First-principles data

* RuPdSi2 (P4/mmm, #123): PBEsol lattice parameter a 2.927 angstrom, lattice parameter c 6.099 angstrom, theoretical density 8.378 g cm⁻³, average nearest-neighbor distance ⟨dNN⟩ 2.551 angstrom
* TaNbRu2Sb2 (P-4m2, #115): r²SCAN (remark: doubtful: it includes the strain energy of another functional's geometry) ΔH_mix relative to TaRuSb (F-43m) and NbRuSb (F-43m) -1.216 meV per atom
* In2AlN3 (P-3m1, #164), under uniaxial strain of -2.4% in the [0001] direction: PET-MAD-S 1.6 (machine-learned potential) total energy per atom referenced to zero strain 8.483 meV per atom, σ_uniaxial (tensile > 0) -10.14 GPa
* KInSe2 (I4/mcm, #140): PET-OMAD-S (machine-learned potential) bulk modulus B 22 GPa
* antifluorite rubidium sulfide (Fm-3m, #225): PBEsol arithmetic mean of the Voigt and Reuss shear moduli 8.03 GPa, modulus of elasticity (Hill average) 20.91 GPa, stiffness matrix element C11 31.35 GPa, stiffness matrix element C12 10.84 GPa, stiffness matrix element C44 6.81 GPa
* platinum (Fm-3m, #225), biaxially strained by +1.5% in the (001) plane: PBEsol atomic volume 15.1 Å³ per atom [expt.: unstrained Pt (Fm-3m): volume = 15.09 Å³/atom (diffraction)]
* HfIr3 (Pm-3m): r²SCAN (remark: without LO-TO splitting) maximum zone-center phonon frequency (no LO-TO splitting) 175 cm^-1
* ditantalum silicide (I4/mcm, #140), +3% biaxial (110) strain at constant perpendicular cell length: PBE computed band gap 0.00 eV [expt.: unstrained Ta2Si (I4/mcm): band gap = 0 eV (metallic, no gap)]
* zinc silicon nitride (P3m1, #156), biaxially strained by -2% in the (0001) plane: mBJ CBM effective mass 0.31 m_e
* NiAs-type vanadium phosphide: LDA DOS within ~0.2 eV of EF 0.602 states/eV per atom, Fermi-surface average of vF 2.426 10⁵ m/s
* GaBP2 (P3m1): LDA bulk modulus B 116 GPa
* antifluorite sodium selenide, P = 1 GPa: HSE06@PBE computed smallest valence-to-conduction band gap at the same k-point 3.075 eV
* Pt2Al3 (P-3m1, #164), biaxially strained by -3% in the (0001) plane: PBE computed band gap 0.00 eV
* LiBaF3 (Pm-3m), +3% uniaxial strain along [001]: WC atomic volume 12.8 Å³ per atom
* wurtzite gallium nitride (P6_3mc, #186), P = 3 GPa: PBEsol dilatation ΔV/V -1.505 %
* Ti4CN2 (I4/mmm, #139): r²SCAN atomic volume 11.0 Å³ per atom
* wurtzite zinc sulphide, biaxially strained by -0.75% in the (0001) plane: PET-OMAD-S (machine-learned potential) total energy per atom referenced to zero strain 1.096 meV per atom, mean biaxial stress (tension positive) -1.232 GPa
* rock-salt potassium fluoride, P = 10 GPa: rSCAN (remark: without LO-TO splitting) maximum zone-center phonon frequency (no LO-TO splitting) 292 cm^-1 [expt.: KF (Fm-3m) at ambient pressure: highest zone-centre phonon = 185.8 cm⁻¹]
* c-boron arsenide, P = 5 GPa: GFN1-xTB (tight binding) computed smallest valence-to-conduction band gap at the same k-point 3.590 eV [expt.: BAs (F-43m) at ambient pressure: smallest direct gap = 4.12 eV (298 K, ellipsometry)]
* HfSiC2 (R3m, #160), biaxially strained by +1.2% in the (0001) plane: PBEsol total energy per atom referenced to zero strain 3.813 meV per atom, mean biaxial stress (tension positive) 3.876 GPa
* 1T-lithium titanium disulfide (P-3m1, #164), biaxially strained by +0.8% in the (11-20) plane: PBEsol lattice parameter a 3.400 angstrom, lattice parameter c 6.205 angstrom, theoretical density 3.196 g cm⁻³, average nearest-neighbor distance ⟨dNN⟩ 2.470 angstrom, shortest center-to-vertex distance in the Li coordination polyhedron 2.548 angstrom, distance from lithium to the furthest atom in its first coordination sphere 2.555 angstrom [expt.: unstrained LiTiS2 (P-3m1): a = 3.455, c = 6.195 Å]
* CuY (Pm-3m, #221): PBEsol computed band gap 0.00 eV [expt.: band gap = 0 eV (B2 (CsCl type), a metal, no gap)]
* Al2SbP (P-4m2): PBEsol atomic volume 24.4 Å³ per atom
* BeZnS2 (P-4m2, #115): PBEsol theoretical density 3.464 g cm⁻³, average nearest-neighbor distance ⟨dNN⟩ 2.170 angstrom, mean separation ⟨d⟩ between zinc and its 4 closest neighbors 2.297 angstrom, mean separation ⟨d⟩ between beryllium and its 4 closest neighbors 2.128 angstrom
* HfZr2TiN4 (P4/mmm): PBE formation enthalpy -1.72 eV/atom
* TlBiTe2 (R-3m): PET-OMAD-S (machine-learned potential) arithmetic mean of the Voigt and Reuss shear moduli 17.54 GPa, modulus of elasticity (Hill average) 44.41 GPa, stiffness matrix element C11 60.57 GPa, stiffness matrix element C12 18.90 GPa, stiffness matrix element C13 22.96 GPa, stiffness matrix element C33 39.05 GPa
* wurtzite ZnO (P63mc), +1.6% biaxial strain in the (0001) plane: PET-MAD-S 1.6 (machine-learned potential) total energy per atom referenced to zero strain 4.128 meV per atom, mean biaxial stress (tension positive) 3.460 GPa
* calcium cyanamide (R-3m, #166): PBEsol CBM effective mass 0.60 m_e
* ordered Ta0.5Nb0.5Ru (P4/mmm, #123): PET-OMAD-S (machine-learned potential) stiffness matrix element C44 66.53 GPa, polycrystalline Poisson's ratio ν (Hill average) 0.355, longitudinal sound velocity vl (polycrystalline) 5.155 km s⁻¹, isotropic aggregate VS 2.444 km s⁻¹, Debye temperature derived from elastic moduli 327.9 K
* zinc-blende beryllium sulfide: PET-MAD-S 1.6 (machine-learned potential) atomic volume 14.4 Å³ per atom
* B2 cesium chloride: LDA linear birefringence (e-ray index minus o-ray index) 0.000
* NiAs-type PtSb (P6_3/mmc, #194): PBEsol bulk modulus B 141 GPa